Simulation summary

Task: estimate the LC-ωPBE result for BC8 elemental silicon (+1.5% uniaxial deformation along [110]).
Answer: average volume per atom 17.9 A^3/atom
Measurements on unstrained Si (Ia-3) find a volume of 18.26 Å³/atom (diffraction).

Task: estimate the r²SCAN result for SmNiRuGe2 in I-4m2 (at 4.5 GPa) (remark: doubtful: the cells may be in different spin or electronic states, so their differences needn't come from the stated change).
Answer: average volume per atom 16.9 A^3/atom

Q: What does rVV10 give for C8H18N2O4 in C2/m (at a pressure of 2 GPa)?
A: The average volume per atom is 7.4 A^3/atom.
When C8H18N2O4 (C2/m) at ambient pressure is measured, the volume is 8.38 Å³/atom (298 K, diffraction).

Q: What does r²SCAN give for Ge2IrNi in P21/m?
A: The average volume per atom is 14.2 A^3/atom.

Task: estimate the PBEsol result for CdHgZnTe3 in I4mm (at 1 GPa).
Answer: average volume per atom 25.2 A^3/atom

Task: estimate the PET-OMat-S (machine-learned potential) result for Hf4Ir3Mo in I4/mmm.
Answer: average volume per atom 17.6 A^3/atom

Q: What does r2SCAN+rVV10 give for FeGe2YZr in C2/m?
A: The average volume per atom is 18.0 A^3/atom.

Task: estimate the MACE-MPA-0 (machine-learned potential) result for Al3GaN2P2 in P3m1 (+0.75% (11-20) biaxial strain).
Answer: average volume per atom 15.7 A^3/atom